Calculated properties

When CuIn$_{5}$ in P4/mmm is calculated with DFT-LDA, the volume is 22.0 Å³ per atom.

When Lu$_{3}$NbO$_{7}$ in Pnma is calculated with MACE-MPA-0 (machine-learned potential), the volume is 12.9 Å³ per atom.

We ran r²SCAN on CaSn$_{2}$Te$_{3}$ in Immm and found that its volume is 32.7 Å³ per atom.

When Mo$_{2}$RhNi in P4/mmm is calculated with r²SCAN, the volume is 13.7 Å³ per atom.

When C$_{10}$O$_{10}$Tc$_{2}$ in C2/c is calculated with rVV10, the volume is 15.9 Å³ per atom.

When Y4SnSbS2 in P2/m is calculated with r²SCAN, the volume is 25.6 Å³ per atom.

When ZnMn$_{2}$TiO$_{6}$ in R3 is calculated with r²SCANh, the volume is 10.2 Å³ per atom.

We ran r²SCAN+D3(BJ) on CdAs2S4 in R-3m and found that its volume is 20.2 Å³ per atom.

When MoRu$_{12}$ in Im$\bar{3}$ is calculated with r²SCAN, the volume is 14.2 Å³ per atom.

We ran GGA-PBEsol on Nb$_{2}$TiTa$_{2}$C$_{5}$ in R3m and found that its volume is 10.8 Å³ per atom.

When SrMoPO$_{2}$ in P4/mmm is calculated with r²SCAN, the volume is 15.7 Å³ per atom.

We ran r²SCAN+D3(BJ) on PrBr$_{3}$ in Cmcm and found that its volume is 29.9 Å³ per atom. Experimentally, PrBr3 (P63/m) has a volume of 29.59 Å³/atom (diffraction).